DFT-r2SCAN run on AlGeO3 (P-31m) (remark: without LO-TO splitting) finished: highest Γ-point phonon frequency = 815 cm-1
DFT-r2SCAN run on anatase (titanium dioxide) (remark: without LO-TO splitting) finished: highest Γ-point phonon frequency = 631 cm-1 [expt.: highest zone-centre phonon = 639 cm⁻¹ (anatase, powder, Raman)]
HSEsol run on chalcopyrite silver aluminum telluride (remark: without LO-TO splitting) finished: highest Γ-point phonon frequency = 324 cm-1
DFT-HSE06 run on tetragonal Mg₄Te₃Se (P4̄m2, #115) (remark: without LO-TO splitting) finished: highest Γ-point phonon frequency = 296 cm-1
r2SCANh run on tetragonal Al₂SbP (I4̄2d, #122) (remark: without LO-TO splitting) finished: highest Γ-point phonon frequency = 422 cm-1
r2SCANh run on monoclinic CsSrSiO₄H (P2₁, #4) (remark: without LO-TO splitting) finished: highest Γ-point phonon frequency = 2734 cm-1
HSEsol run on In4SnSe8 (R3m) (remark: without LO-TO splitting) finished: highest Γ-point phonon frequency = 227 cm-1
r2SCAN+U run on tetragonal V₅Cs₂O₁₃ (I4mm, #107) (remark: without LO-TO splitting) finished: highest Γ-point phonon frequency = 1036 cm-1
DFT-r2SCAN run on orthorhombic BaSb₂O₇B₂ (Pnma, #62) (remark: without LO-TO splitting) finished: highest Γ-point phonon frequency = 1446 cm-1
DFT-r2SCAN run on tetragonal LaVO4 (I41/amd) (remark: without LO-TO splitting) finished: highest Γ-point phonon frequency = 884 cm-1 [expt.: LaVO4 (P21/c): highest zone-centre phonon = 882 cm⁻¹ (single crystal, polarized Raman)]
DFT-r2SCAN run on tetragonal MnMg₃Te₄ (I4̄2m, #121) (remark: without LO-TO splitting) finished: highest Γ-point phonon frequency = 270 cm-1
r2SCANh run on orthorhombic tin tungstate (Pnna, #52) (remark: without LO-TO splitting) finished: highest Γ-point phonon frequency = 997 cm-1 [expt.: highest zone-centre phonon = 778 cm⁻¹ (powder, micro-Raman spectroscopy)]